Computed values

According to r²SCAN, tetragonal CoPt₂Ni₉ [P4/mmm] (under uniaxial strain of +1.6% in the [100] direction, other dimensions fixed) has a magnetic moment of 0.80 μ_B/atom.
At the r²SCAN level, hexagonal KCdCO₃H [P-6m2] shows an a of 5.293 Å, a lattice constant c of 3.857 Å, a density ρ of 3.771 g/cm3 and a mean nearest-neighbour distance of 1.661 Å.
At the r²SCAN level, tetragonal Ta₂Si [I4/mcm] (uniaxial strain ε = +0.8% along [100]) shows a lattice constant c of 5.035 Å, a density ρ of 13.44 g/cm3, a mean nearest-neighbour distance of 2.595 Å, a shortest Ta–neighbor distance in the first coordination shell of 2.634 Å, a first-shell Ta bond distance (max.) of 3.291 Å and a mean transverse normal strain of -0.252 %. Experimentally, unstrained Ta2Si (Al2Cu type, tetragonal, I4/mcm) has a = 6.157, c = 5.039 Å. Experimentally, unstrained Ta2Si (C16, I4/mcm) has a density of 13.5 g/cm³ (calculated from lattice constants).
At the GGA-PBEsol level, orthorhombic LaZn₂ [Imma] (-0.75% biaxial strain parallel to (010)) shows a V/N of 20.8 Å3/atom. When unstrained LaZn2 (Imma) is measured, the volume is 23.00 Å³/atom (diffraction).
At the r2SCAN+D3(BJ) level, triclinic C₁₆H₁₁ClO [P1] (+1% equibiaxial strain in (001), other strain components zero) shows a hole effective mass (harmonic mean over directions) of 2.786 m0, a strain-induced change in total energy of 0.139 meV/atom and a mean in-plane stress (negative in compression) of 0.236 GPa.
At the HSEsol level, monoclinic Cs₂BaPb₂Te₄ [C2/m] shows a calculated lowest direct band-gap energy E_dir of 1.326 eV.
According to SevenNet-0 (machine-learned potential), tetragonal Sc₃NbCo₄ [P4/mmm] has a bulk elastic modulus of 145 GPa.
According to r²SCAN, orthorhombic Ru₂Co₃Ag₃ [Pmm2] has a DOS within ~0.2 eV of EF of 0.544 states/eV per atom, a spin polarization ratio near the Fermi energy of -42.48 % and a maximum spin magnetic moment on a single atom of 2.034 μ_B.